Calculated properties

Experimentally, Ba1 O7 Te2 Zn1 (Ama2) has a = 5.55, b = 15.316, c = 7.31 Å (296 K, diffraction, on the paper's own axes). According to HSE, Ba1 O7 Te2 Zn1 [Ama2] (-1% biaxial strain in the (001) plane) has a length of lattice vector a of 5.495 Å, a lattice constant b of 15.37 Å, a lattice constant c of 7.338 Å, a D<sub>calc</sub> of 6.109 g/cc, a mean distance to the closest neighbouring atom of 1.982 Å and a smallest first-neighbour distance of barium of 2.794 Å.

According to rVV10, As2 F2 O6 Ti1 [P-3] has a length of lattice vector a of 5.219 Å, a lattice constant c of 6.661 Å, a D<sub>calc</sub> of 3.505 g/cc and a mean distance to the closest neighbouring atom of 1.728 Å.

According to r²SCAN, F6 Lu1 Na1 Rb2 [I4/m] has a length of lattice vector a of 6.188 Å, a lattice constant c of 8.769 Å, a D<sub>calc</sub> of 4.776 g/cc and a mean distance to the closest neighbouring atom of 2.314 Å.

At the r²SCAN level, Rh1 Ta5 [P4/mmm] (+2% biaxial strain in the (001) plane) shows a length of lattice vector a of 3.323 Å, a lattice constant c of 9.543 Å, a D<sub>calc</sub> of 15.88 g/cc, a mean distance to the closest neighbouring atom of 2.829 Å, a smallest first-neighbour distance of tantalum of 2.807 Å and a maximum distance from Ta to its first-shell neighbors of 3.323 Å.

According to r²SCAN, SrMg2H6 [P-31m] has a length of lattice vector a of 5.138 Å, a lattice constant c of 5.114 Å, a D<sub>calc</sub> of 2.020 g/cc, a mean distance to the closest neighbouring atom of 1.997 Å and an average distance between Mg and its 6 nearest neighbours of 1.943 Å.

As measured, CuAlS2 (chalcopyrite, I-42d) at ambient pressure has a density of 3.47 g/cm³. At the r²SCAN level, CuAu-ordered copper aluminum disulfide (at 6 GPa) shows a length of lattice vector a of 3.642 Å, a lattice constant c of 5.201 Å, a D<sub>calc</sub> of 3.722 g/cc, a mean distance to the closest neighbouring atom of 2.236 Å, a smallest first-neighbour distance of copper of 2.241 Å and a maximum distance from Cu to its first-shell neighbors of 2.241 Å.

According to r²SCAN, Al4 Ga1 N3 P2 [C2] has a length of lattice vector a of 10.60 Å, a lattice constant b of 4.804 Å, a lattice constant c of 7.589 Å, a D<sub>calc</sub> of 3.378 g/cc, a mean distance to the closest neighbouring atom of 2.005 Å and a ∠(a, c) of the conventional cell of 134.2 °.

At the HSE level, MgAg2SnS4 [P-42m] (-3% biaxial strain in the (001) plane) shows a length of lattice vector a of 5.493 Å, a lattice constant c of 6.240 Å, a D<sub>calc</sub> of 4.296 g/cc, a mean distance to the closest neighbouring atom of 2.448 Å, a smallest first-neighbour distance of sulfur of 2.404 Å and a maximum distance from S to its first-shell neighbors of 2.565 Å.